crystal, symmetry, system, theory, result, expt.
tetragonal Al2SbP, I-42d, -, DD-PBE0, calculated minimum direct band gap 1.223 eV; median photon energy hν for optical transitions 4.696 eV, -
monoclinic C10H10Cl4N2Pt, C2/m, at a pressure of 3 GPa, HSE06+D3(BJ), calculated minimum direct band gap 2.173 eV, -
trigonal RbLiPbF6, P312, cell parameters taken from RbLiGeF6, evGW@r2SCAN, calculated minimum direct band gap 8.772 eV, -
tetragonal Sr4MgTe5, I4/mmm, -, DD-r2SCANH, calculated minimum direct band gap 2.664 eV, -
rhombohedral SnSi7C8, R3m, "(0001) plane strained biaxially by +2%, remaining dimensions unchanged", GFN1-xTB (tight binding), calculated minimum direct band gap 2.522 eV, -
monoclinic Pb5Se2I6, C2/m, cell parameters taken from Pb5S2I6, SCAN, calculated minimum direct band gap 1.786 eV, -
tetragonal Cd3SeTe2, I-4m2, cell parameters taken from Hg3SeTe2, LDA, calculated minimum direct band gap 0.296 eV, -
cubic Ba2GaNbO6, Fm-3m, -, DD-r2SCANH, calculated minimum direct band gap 5.552 eV, -
tetragonal LiCd2GaS4, I-4, +3% (001) biaxial strain, GLLB-SC, calculated minimum direct band gap 3.210 eV, -
Ba4SbTe2I, I4/mmm, -, SG4, calculated minimum direct band gap 0.516 eV, -
trigonal La2Y3LuO9, P3m1, -1.6% (10-10) biaxial strain, PBEsol, calculated minimum direct band gap 3.793 eV, -
β-trilithium tantalate, C2/c, "uniaxial [001] strain of +2%, laterally clamped", HSE06, calculated minimum direct band gap 6.308 eV; strain energy 2.187 meV/atom; uniaxial tensile stress (negative in compression) 4.081 GPa, unstrained Li3TaO4 (C2/c): smallest direct gap 4.85 eV (diffuse reflectance)
LaSO, Cmce, -, PBE0@PBE, calculated minimum direct band gap 3.994 eV, -
orthorhombic Ge3Si6C, Imm2, cell parameters taken from Sn3Si6C, TASK, calculated minimum direct band gap 0.407 eV, -
trigonal AlB5N6, P3m1, -2.4% (10-10) biaxial strain, vdW-DF-C09, calculated minimum direct band gap 4.746 eV, -
cubic Rn, Im-3m, at a pressure of 1.5 GPa, LDA, calculated minimum direct band gap 4.376 eV, -
β-cristobalite silicon dioxide, I-42d, -1.2% (100) biaxial strain, HSE06, "calculated minimum direct band gap 7.706 eV; strain energy 1.745 meV/atom; average in-plane normal stress (+ tensile, − compressive) -1.204 GPa", "unstrained SiO2 (P42/mnm): optical gap 8.75 eV (single crystal, 290 K, optical absorption threshold)"
K2AgF3, P-3m1, -, HSE06, calculated minimum direct band gap 4.107 eV, -
rhombohedral YSiO, R-3m, -, PBEsol, calculated minimum direct band gap 0.984 eV, -
triclinic C14H8Hg2I4S6, P-1, +0.75% (001) biaxial strain, TASK, calculated minimum direct band gap 2.454 eV, -
C10H4Br2N4S4, P21/c, at 3 GPa, HISS, calculated minimum direct band gap 2.000 eV; hole conductivity effective mass (directional harmonic mean) 1.006 m_e, -
trigonal ZnBAsO5, P3121, -, HSE12s, calculated minimum direct band gap 4.258 eV, -
O3-NaScO2, -, under +2.25% shear between [0001] and [1-100], PBEsol, calculated minimum direct band gap 4.669 eV, -
Na4BaAs2, R-3m, +3% biaxial strain in the (10-10) plane, HSE06, "calculated minimum direct band gap 0.993 eV; hole conductivity effective mass (directional harmonic mean) 0.320 m_e; strain energy 8.038 meV/atom; average in-plane normal stress (+ tensile, − compressive) 1.511 GPa", -